First-principles data

Task: estimate the PBEsol result for trigonal KCsBr$_2$ in P-3m1.
Answer: formation enthalpy -1.84 eV per atom

Q: What does LDA give for monoclinic ZnFe$_6$Ge in P2/m?
A: The net magnetization is 1.70 μ_B/atom.

Task: estimate the PBE result for rhombohedral Nb$_2$TaZr$_2$N$_5$ in R3m (ε$_{biax}$ = -2.25% in the (0001) plane).
Answer: electronic density of states near the Fermi level (within about 0.2 eV) 0.414 states/eV per atom

Q: What does CHGNet 0.3.0 (machine-learned potential) give for trigonal ScGa$_2$InN$_4$ in P3m1 (+1% uniaxial deformation along [0001])?
A: The strain energy is 0.578 meV/atom and the uniaxial stress σ (positive in tension) is 1.342 GPa.

Task: estimate the r²SCAN result for ScYSi2O7 in C2 (on the lattice of ScInSi2O7) (remark: without LO-TO splitting).
Answer: highest optical phonon frequency at Γ 1090 cm^-1

Q: What does r²SCAN give for orthorhombic WVGe$_2$Si$_2$ in Amm2?
A: The formation enthalpy is -0.14 eV per atom.

Q: What does LDA give for hexagonal InTe (indium monotelluride) in P6$_3$/mmc?
A: The formation enthalpy is -0.17 eV per atom.
As measured, InTe (I4/mcm) has a formation enthalpy of -71.2 kJ/mol (298.15 K, direct synthesis in a calorimetric bomb).

Q: What does PBEsol give for a freestanding sheet of Y$_2$OSe$_2$?
A: The EA is 4.69 eV.

Task: estimate the LDA result for tetragonal Al$_8$Ni$_4$Co$_3$Rh in P4/mmm (+0.75% [110]/[001] shear strain).
Answer: calculated bandgap 0.00 eV

Task: estimate the revPBE result for Sc2InGaO6 in R3.
Answer: conduction-band effective mass 0.40 m_e

Q: What does PBEsol give for orthorhombic tridymite (silicon dioxide) in C222$_1$ (biaxially strained by +1.5% in the (001) plane, cell otherwise fixed)?
A: The strain energy is 0.896 meV/atom and the mean in-plane normal stress in the tension-positive convention is 0.964 GPa.

Q: What does PBE give for trigonal VInC$_2$ in P3m1 (P3m1-type order, 40% pairs of dissimilar atoms) (remark: doubtful: a label or description may not fit the structure that was computed)?
A: The electronic density of states near the Fermi level (within about 0.4 eV) is 0.347 states/eV per atom and the total energy with respect to the P3m1 configuration with 20% unlike-atom pairs is 5.697 meV/atom.

Task: estimate the PBE result for cubic PbSc$_3$C in Pm-3m (ε$_{biax}$ = +0.75% in the (001) plane).
Answer: V/N 19.2 Å3/atom

Q: What does PBE+D3(BJ) give for monoclinic W$_4$S$_5$Te$_3$ in Pm?
A: The density is 8.859 g/cc, the average nearest-neighbor distance is 2.490 Å, the cell parameter a is 5.664 Å, the lattice constant b is 3.279 Å, the unit cell dimension c is 12.90 Å and the lattice angle β of the conventional cell is 90.08 deg.

Task: estimate the PBE+D3(BJ) result for PbCdI4 in P3m1.
Answer: reciprocal of the direction-averaged inverse hole effective mass 1.001 m_e, Hill-averaged shear modulus G$_H$ 7.34 GPa, VRH Young's modulus 19.02 GPa, elastic constant C$_{11}$ 31.18 GPa and elastic constant C$_{12}$ 13.23 GPa

Task: estimate the PET-OMat-S (machine-learned potential) result for tetragonal Zr$_5$SiN$_8$ in I-4.
Answer: incompressibility 110 GPa